W3Mo5N8 (Cm), +2% biaxial strain in the (001) plane by PBEsol => calculated band gap Eg 0.00 eV
BaCrSb2 (I4/mmm), at 2 GPa by optB88-vdW => total magnetic moment per atom 0.00 μB per atom
Ta2O5 (Cmmm) by LDA => calculated band gap Eg 1.83 eV [lab value: Ta2O5 (Amm2): band gap 4.0 eV (powder, diffuse reflectance)]
SrZrPt2Bi2 (R3m) by r²SCAN+rVV10 => electronic density of states near the Fermi level (within about 0.2 eV) 0.106 states/eV per atom
Sr4AlGa3Si4H4 (P3m1) by HSE06 => calculated smallest direct gap 1.547 eV
Li2TaNbO6 (R-3) by PBE => calculated smallest direct gap 2.947 eV
BiSbSe3, sheet, +1.2% biaxial strain in its plane by PBEsol => electron affinity χ 5.20 eV
MgZnO2 (R-3m), +4.5% uniaxial strain along [0001], other dimensions held by PBE => mean nearest-neighbor separation 2.166 Å, smallest first-neighbour distance of magnesium 2.152 Å, longest Mg bond length in the first coordination shell 2.152 Å
WMoN2 (P63/mmc), +0.75% biaxial strain in the (0001) plane by PBE => a 2.876 Å, unit-cell parameter c 11.47 Å, D_calc 12.44 g/cm3, mean nearest-neighbor separation 2.183 Å, smallest first-neighbour distance of nitrogen 2.172 Å, longest N bond length in the first coordination shell 2.217 Å
Heusler Co2MnSi (Fm-3m), +4.5% shear strain between [110] and [001] by WC => electronic density of states near the Fermi level (within about 0.2 eV) 0.303 states/eV per atom, average band velocity magnitude at EF 5.137 10⁵ m/s, spin polarisation in the vicinity of the Fermi level 98.05 %, largest on-site spin moment 2.842 μ_B [lab value: unstrained Co2MnSi (Heusler, Fm-3m): ordered moment 3.57 μB (for Mn)]
SnSeTe, 2D sheet by LDA (remark: doubtful: it includes the strain energy of another functional's geometry) => heat of formation -0.12 eV/atom
KBiHf2O6 (Pmm2), +1.5% uniaxial strain along [100] by PBEsol (remark: doubtful) => me* 1.35 m_e